Formula  Space group  System  Theory  Remark  Heat of formation [eV atom⁻¹]  experiment
CrNa7P4  Pmn21  -  DFT (PBE)  -  -0.34  -
CaPbAl4S8  P422  -  DFT (PBE)  -  -1.17  -
Fe6ScGe6  P6/mmm  spins ferromagnetic  DFT (PBEsol)  doubtful: it includes the strain energy of another functional's geometry  -0.34  -
RhNiLaGe2  P4/nmm  -  DFT (PBE)  -  -0.83  -
Pt3IrGe2Si2  Pm  -  MACE-MPA-0 (machine-learned potential)  -  -0.57  -
PtNiCu4Ga4  P4mm  -  r2SCAN meta-GGA  doubtful: it includes the strain energy of another functional's geometry  -0.12  -
ZrPbNAs  P3m1  -  DFT (PBE)  -  -0.47  -
breithauptite (nickel antimonide)  -  -  DFT (PBEsol)  -  -0.32  formation enthalpy = -65.3 kJ/mol, or -0.338 eV/atom
NbTiSi4  F222  -  DFT (PBE)  -  -0.56  -
Zn3SiTe  Pmmm  -  PET-MAD-S 1.6 (machine-learned potential)  doubtful: it relaxed to a cell whose proportions differ from the given one's by over 8%  0.17  -
γ′-Fe4C  -  spins ferromagnetic  SCAN  doubtful: it includes the strain energy of another functional's geometry  0.12  -
SnHfZn2O6  R3  -  WC  -  -2.16  -
In5P3Sb2  R3m  -  r2SCAN+D3(BJ)  doubtful: it includes the strain energy of another functional's geometry  -0.24  -
TaZrC  P3m1  -  SevenNet-l3i5 (machine-learned potential)  -  -0.61  -
M'-type yttrium tantalate  -  -  vdW-DF  -  -3.54  formation enthalpy = -2067 kJ/mol, or -3.571 eV/atom (M' monoclinic, powder, 298 K, oxide melt solution calorimetry with literature oxide enthalpies)
ordered Hf0.75Ti0.25O2  Pm-3m  -  DFT (PBE)  doubtful: it includes the strain energy of another functional's geometry  -3.32  -
Fe4LuP12  Im-3  -  RPBE  doubtful: it includes the strain energy of another functional's geometry  -0.46  -
B4 magnesium selenide  -  -  r2SCAN meta-GGA  -  -1.47  MgSe (phase not stated): formation enthalpy = -65.2 kcal/mol (298 K)
TaBe12  I4/mmm  -  r2SCAN+rVV10  doubtful: it includes the strain energy of another functional's geometry  -0.15  -
ScBa6Mg  P-6m2  -  DFT (PBE)  -  0.17  -
ordered Ba0.5Sr0.5Si2  P2/m  -  PET-OMAD-S (machine-learned potential)  -  -0.41  -
InPdAg2Au  R3m  -  r2SCAN meta-GGA  -  -0.09  -
Nb5HfN6  C2/m  -  r2SCAN meta-GGA  -  -1.35  -
zinc-blende SiGe  F-43m  -  PBEsol+SOC  -  0.03  -
zinc-blende germanium carbide  F-43m  -  LAK  doubtful: it includes the strain energy of another functional's geometry  0.39  -
ordered CuGa0.5Al0.5S2  I-4  -  PET-OMat-S (machine-learned potential)  -  -0.70  -
GST124 (GeSb2Te4)  R3m  -  rVV10  -  -0.11  GeSb2Te4 (layered tetradymite-like, R-3m): formation enthalpy = -79.14 kJ/mol (298 K, silver-saturated, extrapolated from 455-505 K, EMF of galvanic cells)
Cu3Mg  Cmmm  -  AM05  doubtful: it includes the strain energy of another functional's geometry  0.06  -
GeSi6C  Pm  -  DFT (PBEsol)  -  0.20  -
Al3Ti2C4  P63/mmc  -  r2SCAN meta-GGA  doubtful: it includes the strain energy of another functional's geometry  -0.58  -
SiGe2  P-6m2  -  DFT (PBE)  -  0.04  -
thallium iodide (TlI)  -  two-dimensional crystal  DFT-LDA  -  -0.79  -